Simulation summary

We ran r2SCAN+U on Co1 O3 Tc1 (R-3) and found that its energy of formation is -1.55 eV/atom. When Cu1 Sn1 Zr6 (Fm-3m) is calculated with DFT (PBEsol), the density is 7.44 g/cm³ and the states at Fermi level is 0.71 per eV per atom. We ran r2SCAN meta-GGA on Li1 O6 Os2 Rb1 (P6_3/mcm) and found that its largest atomic moment is 1.25 μB, its magnetisation is 0.00 T and its lead of parallel spins over the best other order is -391 meV per magnetic atom. We ran r2SCAN meta-GGA on I2 Mn1 O6 (P2_1) and found that its largest atomic moment is 4.15 μB, its magnetisation is 0.00 T and its lead of parallel spins over the best other order is -7 meV per magnetic atom. Experiment gives it an ordered moment of 4.26 μB (for Mn, 1.6 K, neutron powder diffraction). We ran PBE0 on Cu1 H4 Mn2 O10 Sb2 (P2_1/c) and found that its largest atomic moment is 4.21 μB, its magnetisation is 0.00 T and its lead of parallel spins over the best other order is -14 meV per magnetic atom. We ran diffusion Monte Carlo on cohesion (with LDA's fixed nodes, against r2SCAN+rVV10) on HF (Cmcm) and found that its correction by diffusion Monte Carlo to the cohesive energy is 0.01 eV per atom. We ran r2SCAN meta-GGA on Al1 C1 Sc1 (Cmcm) and found that its volume is 15.2 Å³/atom. When B2 C1 Pr1 Rh6 (I4/mmm) is calculated with r2SCAN+rVV10 (remark: 4f moments left out), the net moment is 0.00 μB/atom. When Cd1 Mg1 Se2 (I-42d) is calculated with r2SCANh, the energy of formation is -1.16 eV/atom. When ilmenite NaSbO3 is calculated with optB86b-vdW, the calculated band gap is 2.76 eV. In the lab, NaSbO3 (R-3) shows a band gap of 3.6 eV (ilmenite). When ZnBe2N2 (Pnma) is calculated with r2SCAN meta-GGA, the energy of formation is -0.74 eV/atom. We ran a fit to the RPA's screening (on r2SCAN's bands) on F1 Tl1 (Pbcm) and found that its inverse range of the screening is 1.15 Å⁻¹. We ran HSE06 hybrid DFT on LiGdW2O8 (P2/c) and found that its volume is 12.5 Å³/atom. We ran r2SCAN fit to orders, Monte Carlo on Fe3 K1 O7 Si1 (P3) (transition: Curie) and found that its Curie temperature by the fit to orders is 669 K. We ran r2SCAN meta-GGA on F2 Ge1 (Cmc2_1) and found that its density is 2.95 g/cm³, its energy above competing phases is 54 meV/atom and its cohesive energy is 4.01 eV/atom. In experiments on F2 Ge1 (P212121), the cohesive energy is 4.19 eV per atom (heats of formation). In experiments on F2 Ge1 (orthorhombic, P212121), the density is 3.64 g/cm³ (298 K). We ran r2SCAN meta-GGA on Ca1 In1 Rh1 (Pnma) and found that its volume is 21.8 Å³/atom.